At the DFT-HSE06 level, Au$_{2}$KRbSeS (Amm2, orthorhombic) shows a cell volume per atom of 31.9 Å3/atom.

According to DFT-r2SCAN, VK$_{2}$Br$_{3}$F (Immm, orthorhombic) (remark: not the ground state) has a cell volume per atom of 26.7 Å3/atom.

According to DFT-HSE06, NbMoVCrC2 (P4mm) has a cell volume per atom of 11.3 Å3/atom.

According to DFT-PBEsol, brownmillerite barium indate (-1.2% [100] uniaxial strain) has a cell volume per atom of 16.7 Å3/atom. Experimentally, unstrained Ba2In2O5 (Ima2) has a volume of 16.97 Å³/atom (diffraction).

According to WC, SrAlF6 (Fm-3m) has a cell volume per atom of 18.6 Å3/atom.

At the DFT-PBEsol level, FePbO$_{3}$ (Pm$\bar{3}$m, cubic) shows a cell volume per atom of 11.2 Å3/atom.

At the DFT-r2SCAN level, CdLi$_{2}$Br$_{4}$ (P$\bar{4}$2m, tetragonal) shows a cell volume per atom of 29.1 Å3/atom.

At the vdW-DF2 level, HfZr$_{2}$GeO$_{8}$ (I$\bar{4}$, tetragonal) shows a cell volume per atom of 11.7 Å3/atom.

At the DFT-r2SCAN level, Co$_{2}$MoMn (P4/mmm, tetragonal) (remark: doubtful) shows a cell volume per atom of 12.4 Å3/atom.

According to r2SCAN+SOC, MgYAlSn2 (P3m1) has a cell volume per atom of 26.2 Å3/atom.

At the DFT-HSE06 level, GaOsNbBe (F$\bar{4}$3m, cubic) shows a cell volume per atom of 13.8 Å3/atom.

According to r2SCAN+SOC, NiAs-type SnIr (under 1.5 GPa pressure) has a cell volume per atom of 19.3 Å3/atom. As measured, SnIr (P63/mmc) at ambient pressure has a volume of 19.05 Å³/atom (diffraction).